When Pb2Si3C4Ge in R3m, no. 160 (at 6 GPa) is calculated with PBEsol, the volume is 14.6 Å³ per atom.
We ran PBEsol on Na2MnSnSTe3 in Cm, no. 8 and found that its mean distance from the Mn site to its first shell of neighbours is 2.294 Å.
We ran r2SCAN on Co3Ge in Pm-3m and found that its density of states within about 0.4 eV of the Fermi level is 1.083 states/eV per atom, its spin polarisation near the Fermi level is -58.47 % and its largest spin moment on one atom is 1.697 μB.
We ran HSE06 on stannite Cu2MnSnS4 (+1.5% biaxial strain in the (110) plane) and found that its largest spin moment on one atom is 4.479 μB, its energy relative to the unstrained cell is 3.410 meV/atom and its mean in-plane stress, positive in tension is 1.740 GPa. Experimentally, Cu2MnSnS4 (I-42m) has an ordered moment of 4.28 μB (for Mn, at 2 K, by neutron diffraction, on a single crystal).